First-principles data

TaMn2 Laves phase by DFT (PBEsol) (remark: without LO-TO splitting) -> highest Γ-point phonon frequency 321 cm^-1
zinc-blende GaSb by PW91 (remark: without LO-TO splitting) -> highest Γ-point phonon frequency 210 cm^-1 [measured: highest zone-centre phonon 225.6 cm⁻¹ (zinc blende, Raman scattering)]
GeSi2 [P3m1], uniaxial [0001] strain of -2% by Tersoff (force field) (remark: without LO-TO splitting) -> highest Γ-point phonon frequency 523 cm^-1
Ta3VS10 [Pmm2] by PET-MAD-S 1.6 (machine-learned potential) (remark: without LO-TO splitting) -> highest Γ-point phonon frequency 454 cm^-1
ZnS [P6222] by PBE+D3 (remark: without LO-TO splitting) -> highest Γ-point phonon frequency 339 cm^-1 [measured: ZnS (F-43m): highest zone-centre phonon 277 cm⁻¹ (Raman scattering at room temperature)]
SrCa2F6 [P-3m1] by r2SCAN meta-GGA (remark: without LO-TO splitting) -> highest Γ-point phonon frequency 401 cm^-1
C, nanosheet, in-plane uniaxial ε = +1%, ⊥ shortest lattice translation by LCBOP (force field) (remark: without LO-TO splitting) -> highest Γ-point phonon frequency 1510 cm^-1
Sr2ZrSnO6 [I4/m] by SevenNet-0 (machine-learned potential) (remark: without LO-TO splitting) -> highest Γ-point phonon frequency 746 cm^-1
ordered WSe0.5Te1.5, nanosheet, in-plane uniaxial ε = +1.5%, ⊥ shortest lattice translation by DFT (PBE) (remark: without LO-TO splitting) -> highest Γ-point phonon frequency 259 cm^-1
BaCa3Al2Nb2O12 [I4mm] by SevenNet-l3i5 (machine-learned potential) (remark: without LO-TO splitting) -> highest Γ-point phonon frequency 929 cm^-1
Mn2PtZn [P4mm] by MACE-MPA-0 (machine-learned potential) (remark: not the ground state; doubtful: it relaxed to a cell whose proportions differ from the given one's by over 8%; without LO-TO splitting) -> highest Γ-point phonon frequency 209 cm^-1
ordered Sn0.5Ge0.25Si0.25 [P3m1], -0.75% biaxial strain parallel to (0001) by DFT-LDA (remark: without LO-TO splitting) -> highest Γ-point phonon frequency 351 cm^-1
In2S3, nanosheet by DFT-LDA (remark: without LO-TO splitting) -> highest Γ-point phonon frequency 298 cm^-1
In3Ga2AlAs6 [C2] by DFT (PBEsol) (remark: without LO-TO splitting) -> highest Γ-point phonon frequency 332 cm^-1
Cs5SrCaP3 [I-4m2] by PET-OMat-S+D3(BJ) (machine-learned potential) (remark: without LO-TO splitting) -> highest Γ-point phonon frequency 212 cm^-1
Cu3Au-type Nb3Si by DFT (PBE) (remark: without LO-TO splitting) -> highest Γ-point phonon frequency 280 cm^-1
KNaZn2F6 [Fm-3m], at 3 GPa by DFT (PBE) (remark: without LO-TO splitting) -> highest Γ-point phonon frequency 553 cm^-1
B4 ZnO, uniaxial [11-20] strain of +0.75% by PET-OMat-S+D3(BJ) (machine-learned potential) (remark: without LO-TO splitting) -> highest Γ-point phonon frequency 528 cm^-1 [measured: ZnO (P63mc): highest zone-centre phonon 552 cm⁻¹ (the silent B1 mode, at 10 K, by inelastic neutron scattering, on a single crystal)]
2H-WTe2 by r²SCAN+rVV10 (remark: without LO-TO splitting) -> highest Γ-point phonon frequency 246 cm^-1
wurtzite CuCl [P63mc] by revPBE (remark: without LO-TO splitting) -> highest Γ-point phonon frequency 220 cm^-1 [measured: CuCl (F-43m): highest zone-centre phonon 173 cm⁻¹ (single crystal, 80 K, Raman)]
α-Sn by DFT (PBE) (remark: without LO-TO splitting) -> highest Γ-point phonon frequency 176 cm^-1 [measured: Sn (diamond cubic (alpha-Sn), Fd-3m): highest zone-centre phonon 198 cm⁻¹ (film, 300 K, Raman spectroscopy)]
LaSc2BO6 [R32] by MACE-MPA-0 (machine-learned potential) (remark: without LO-TO splitting) -> highest Γ-point phonon frequency 991 cm^-1
ordered Cd0.5Hg0.5Te [Pmn21] by MACE-MPA-0+D3(BJ) (machine-learned potential) (remark: without LO-TO splitting) -> highest Γ-point phonon frequency 145 cm^-1
B2 MgLa by DFT (PBEsol) (remark: without LO-TO splitting) -> highest Γ-point phonon frequency 204 cm^-1